Formula & Space group & Case & Theory & Remark & Result & experimental value \\
\hline
SrGaGeH & P3m1 & biaxially strained by +1% in the (0001) plane & PBEsol & - & lattice parameter a 4.240 Å; lattice parameter c 4.825 Å; density 5.106 g/cm^3; mean nearest-neighbour distance 2.121 Å; shortest center-to-vertex distance in the Ga coordination polyhedron 1.745 Å; maximum first-shell Ga–neighbour separation r$_{max}$ 1.745 Å & - \\
SnP$_3$ & R-3m & - & PET-OMAD-S (machine-learned potential) & - & volume per atom 20.3 Å3/atom & volume = 20.65 Å³/atom (diffraction) \\
D022 NbPd$_3$ & - & - & PBEsol & without LO-TO splitting & highest optical phonon frequency at Γ 210 cm^-1 & - \\
hexagonal ZnTe & P6$_3$mc & - & r2SCAN & - & formation energy from the elements -0.57 eV per atom & ZnTe (F-43m): formation enthalpy = -30 kcal/mol, or -0.65 eV/atom (298 K) \\
LaMg$_2$Ge$_2$ & P-3m1 & - & PBEsol & - & softest optical mode frequency at q = 0 (negative if unstable) 106.5 cm^-1; phonon resistivity ρ$_{ph}$ perpendicular to c at T = 300 K 21.18 μΩ-cm; phonon-limited electrical resistivity ρ$_c$ at 300 K 21.22 μΩ-cm; electron-phonon coupling parameter 0.336; conduction-electron mean free path at 300 K 7.988 nm & - \\
Be$_2$B & Fm-3m & with the lattice vectors of Be$_2$C & r2SCAN & - & density of states within about 0.2 eV of the Fermi energy 0.210 states/eV per atom; mean magnitude of the group velocity on the Fermi surface 10.77 10⁵ m/s & - \\
ZnSe & P6$_3$/mmc & - & PBEsol & - & energy difference ΔE with respect to the zincblende phase 271.5 meV per atom & - \\
AlBP$_2$ & P-4m2 & P = 10 GPa & GW (G₀W₀@PBE) & - & theoretical smallest direct gap 1.294 eV & - \\
rock-salt CaO & Fm-3m & +1.6% uniaxial strain along [111] & rev-vdW-DF2 & - & average electron effective mass 0.56 m₀ & unstrained CaO (phase not stated): electron mass = 0.5 m_e (700 K, Hall mobility) \\
MgGeP$_2$ & R-3m & - & PBE & doubtful: it includes the strain energy of another functional's geometry & formation energy from the elements -0.09 eV per atom & - \\
w-BN & P6$_3$mc & P = 5 GPa & PBE & - & theoretical smallest direct gap 8.373 eV & BN (hexagonal layered, P63/mmc): smallest direct gap = 6.36 eV (film, 300 K, photocurrent excitation spectroscopy) \\
Zn2STe & R3m & +1.5% biaxial strain in the (0001) plane & PBEsol & - & aggregate shear-wave velocity V$_S$ 2.314 km/s; Debye temperature from elastic wave velocities 266.8 K & - \\